Within PBE, the (112̄0) surface plane of InCuO₂ (space group P3m1, #156) (5.2 Å film) (remark: doubtful: the gap is so narrow that the bands may be crossed or inverted) is found to have a theoretical band gap Eg of 0.0 eV.
TiAg (space group C2/m) was studied in PET-MAD-S 1.6 (machine-learned potential), where its enthalpy of formation equals 0.1 eV atom⁻¹. As measured, TiAg (P4/nmm) has a formation enthalpy of -3.199 kJ/mol (powder, direct synthesis calorimetry).
Neutral V(Sb) in In₃As₂Sb (space group P3m1, #156) (24-atom cell) was studied in HSEsol (remark: doubtful: the moment doesn't fit the electron count, so bands are partly filled on this k-mesh), where its cell spin magnetic moment equals 0.514 Bohr magnetons and its maximum local spin moment equals 0.053 Bohr magnetons.
Within PBEsol, the (001) surface plane of Zr₃CN₂ (space group I4/mmm, #139) (20.9 Å film) is found to have a work function φ of 2.3 eV.
The (112̄0) surface plane of wurtzite CdS (10.5 Å film) was studied in PBE0@PBE, where its electron affinity χ equals 3.8 eV. Measurements on CdS (P63mc) find an electron affinity of 4.8 eV (single crystal, photoemission).
The (110) surface plane of CuLiO (space group I4/mmm, #139) (6.0 Å film) was studied in PBE, where its VBM depth below vacuum equals 4.0 eV.
Within PBEsol, an isolated sheet of WSSe (space group P3̄m1, #164) (3 layers) is found to have an electron band mass of 0.54 m₀.
Within PBE+D3(BJ), a sheet of WMo2S6 (space group Cm) (2 layers) (remark: doubtful) is found to have an electron affinity χ of 4.0 eV.
MoSeTe (space group P3̄m1, #164) was studied in PBE+D2, where its theoretical minimum vertical band gap equals 1.286 eV.
Within PBEsol+U, CoFeCr₂O₆ (space group R3, #146) is found to have a total magnetic moment per atom of 1.5 μB/atom.
Within PBE, Mn₂AsPO₈ (space group Amm2, #38) (remark: doubtful: the cell and its end members may not have kept one structure) is found to have a mixing enthalpy with respect to Cmcm MnPO₄ and Cmcm MnAsO₄ of 7.600 meV per atom.
Within revPBE+D3(BJ), a neutral N-on-Si antisite in Ge3Si3N8 (space group P-6) (28-atom cell) (remark: doubtful) is found to have a cell spin magnetic moment of 0.499 Bohr magnetons and a maximum local spin moment of 0.117 Bohr magnetons.
Within HSEsol, the (112̄0) surface plane of AlIn₄As₂Sb₃ (space group R3m, #160) (9.0 Å film) is found to have a theoretical minimum vertical band gap of 1.264 eV.
Within optB88-vdW, the (001) surface of Ru2Rh (space group Cmcm) (8.5 Å film) is found to have a theoretical band gap Eg of 0.0 eV.
The (110) surface plane of ZrGeTe₄ (space group Cmc2₁, #36) (11.5 Å film) was studied in HSE06@PBE, where its VBM depth below vacuum equals 5.0 eV.
Within PBEsol, neutral V(Ni) in NiNa₅SO₂ (space group P4/mmm, #123) (36-atom cell) is found to have a cell spin magnetic moment of 3.863 Bohr magnetons and a maximum local spin moment of 0.938 Bohr magnetons.
GaCu₂ScO₄ (space group P3̄m1, #164) was studied in LDA, where its theoretical largest eigenvalue gap in the neighborhood of the Fermi level equals 1.114 eV and its theoretical energy separation between the highest filled and lowest empty states equals 1.114 eV.
Within PBE+D3(BJ), AlGaSeS (space group P3m1, #156) is found to have a unit-cell parameter a of 3.668 Å and a c-axis length of 15.91 Å.
An isolated sheet of Ni₂SeTe (space group P4mm, #99) (1 layer) was studied in r²SCAN, where its electronic density of states near the Fermi level (within about 0.2 eV) equals 1.197 states/eV per atom.
Within r²SCAN, Ga2AlInO6 (space group R3) is found to have a V/N of 10 Å3/atom.
The (010) surface plane of GaIn₂Sb₂As (space group Cm, #8) (4.5 Å film) was studied in PBE+D3(BJ) (remark: doubtful: it includes the strain energy of another functional's geometry), where its surface energy γ equals 0.5 J m⁻².
A neutral N vacancy (site 3 of 4) in Ge2SiN4 (space group P21/m) (28-atom cell, from the pure elements) was studied in SevenNet-0 (machine-learned potential), where its ΔEf equals 2.1 eV.
Within rev-vdW-DF2, an isolated sheet of W₂SSe₃ (space group P2/m, #10) (2 layers) is found to have an electron affinity χ of 4.1 eV.
Within HSE03, neutral V(In) in InScY₂N₄ (space group I4/mmm, #139) (32-atom cell) (remark: doubtful: the moment doesn't fit the electron count, so bands are partly filled on this k-mesh) is found to have a theoretical largest eigenvalue gap in the neighborhood of the Fermi level of 0.280 eV, a theoretical energy separation between the highest filled and lowest empty states of 0.000 eV, a cell spin magnetic moment of 1.251 Bohr magnetons and a maximum local spin moment of 0.229 Bohr magnetons.